VCo (Pm-3m), +3% uniaxial strain along [111], other dimensions held / LDA / magnetic moment: 0.9 μB/atom
CaNiO2 (#59), 2 GPa / OFR2 / magnetic moment: 0.5 μB/atom
FeF2 (I4/mmm) / r2SCAN / magnetic moment: 0.0 μB/atom [observed: FeF2 (amorphous): saturation moment per atom = 1.3 μB (film, approximate; saturated at high field, below 21 K, magnetization)]
nickel(II) molybdate (NiMoO4) (#63), udud magnetic order / N12 / magnetic moment: 0.0 μB/atom
NiMoF6 (#148), +2.4% strain applied along the [0001] axis / M06-SX / magnetic moment: 0.0 μB/atom
Mn4ZnGaN2 (#187) / r2SCAN / magnetic moment: 1.4 μB/atom
CoNi4 (I4/mmm) / r²SCAN+rVV10 / magnetic moment: 1.0 μB/atom
SrMnSb2 (#129), under biaxial strain of +1.5% in the (001) plane, other dimensions fixed / PBEsol / magnetic moment: 0.0 μB/atom
FeCo5Ga2 (#139), +2% strain applied along the [100] axis / r2SCAN / magnetic moment: 1.3 μB/atom
Mo2V2S3Te5 (#156) / LDA / magnetic moment: 0.1 μB/atom
Mn2VO5 (#15) / r2SCAN / magnetic moment: 1.1 μB/atom
ScIrFeB2 (#119) / LDA / magnetic moment: 0.3 μB/atom
Y2CoPt3Si4 (#115) / r²SCAN+rVV10 / magnetic moment: 0.1 μB/atom
Heusler TaCo2Al / PBEsol (remark: doubtful: the smearing may have much effect on the result) / magnetic moment: 0.5 μB/atom [observed: saturation moment per atom = 0.375 μB]
Mn3Fe3PtCo (#99), under biaxial strain of +1.5% in the (001) plane / PBEsol (remark: doubtful) / magnetic moment: 0.8 μB/atom
HMnOBr (#26), in the HMnOCl lattice / HSE06 / magnetic moment: 0.0 μB/atom
Lu2IrCrO8 (#65) / HSE06 / magnetic moment: 0.2 μB/atom
Sr2UCu2S5 (#12), +3% shear, axes [001] and [010] / PBEsol / magnetic moment: 0.2 μB/atom
D019 Fe3Ga, 120° magnetically ordered state / r2SCAN / magnetic moment: 0.0 μB/atom
Zr2FeAl3 (P63/mmc) / r2SCAN (remark: not the ground state; doubtful) / magnetic moment: 0.2 μB/atom
LiHfCoGe (#216), in the LiHfIrGe lattice / DD-r²SCANH / magnetic moment: 0.0 μB/atom
MnCoNi2 (#12) / rVV10 / magnetic moment: 1.3 μB/atom
CdGd3O (R-3m), -3% uniaxial strain along [0001] / r2SCAN / magnetic moment: 0.0 μB/atom
CuAl2-type iron digermanide, +1.5% strain applied along the [001] axis / PBEsol / magnetic moment: 0.4 μB/atom